DFT results

According to PBEsol, Hf6SiAs2 in P3 has a calculated band gap of 0.00 eV. At the HSE06+D3(BJ) level, C10H22MgN4O16P4 in P-1 (at 2 gigapascals) shows a calculated band gap of 5.66 eV. At the HSE06+D3 level, As5BiSe6Te3 in P3m1 shows a calculated band gap of 0.65 eV. According to MS-PBEl, S2Ta in R-3m (-2% axial strain in the [0001] direction) has a calculated band gap of 0.00 eV. According to HSE06+D3, F2Xe in I4/mmm (at 2 gigapascals) has a calculated band gap of 4.36 eV. According to HSE06, Ge2O8SiSn in Pmmm has a calculated band gap of 3.56 eV. At the WC level, As4Ba3Bi2 in C2/c shows a calculated band gap of 0.39 eV. According to TASK, ScOF in R-3m has a calculated band gap of 5.61 eV. At the HLE17 level, Cl6PdSr in R-3m shows a calculated band gap of 0.74 eV. At the GLLB-SC level, Ga2SeTe2 in Imm2 (+1.5% axial strain in the [100] direction) shows a calculated band gap of 2.02 eV. In the lab, unstrained Ga2SeTe2 (defect zincblende, vacancies without long-range order, F-43m) shows a band gap of 1.27 eV (optical transmission and reflectance). According to HSE06, Nb2TaTe8W in Imm2 has a calculated band gap of 0.00 eV. At the PBEsol level, Ni7Rh3 in C2/m ((100) plane strained biaxially by +1%) shows a calculated band gap of 0.00 eV. At the HSE06 level, A15 V3Au in Pm-3n (+1% uniaxial strain along [001], other dimensions held) shows a calculated band gap of 0.00 eV. Experiment gives unstrained V3Au (A15, Pm-3n) a band gap of 0 eV (a metal, no gap). At the HSE06+D3(BJ) level, C14H14N4O6 in P-1 (-1.5% axial strain in the [100] direction) shows a calculated band gap of 3.45 eV. At the GW (G0W0@PBE) level, GeIn4O14Si3 in R-3m shows a calculated band gap of 3.45 eV. At the r²SCAN level, B2Co9Ge4 in I-42m (+4.5% axial strain in the [001] direction) shows a calculated band gap of 0.00 eV.